Computed values

| Compound | Space group | Theory | Volume [Å³/atom] | experimental value |
|---|---|---|---|---|
| L21 AgAuZn<sub>2</sub> | - | r2SCAN meta-GGA | 15.5 | volume = 15.60 Å³/atom (diffraction) |
| CaPd<sub>4</sub>As<sub>2</sub> (calcium palladium arsenide) | Cmmm | r2SCAN meta-GGA | 17.8 | - |
| Cu<sub>2</sub>FeGeTe<sub>4</sub> | I-42m | r2SCAN+rVV10 | 26.5 | - |
| SrPd<sub>2</sub>Ge (strontium palladium germanide) | Pnma | r2SCAN meta-GGA | 20.0 | - |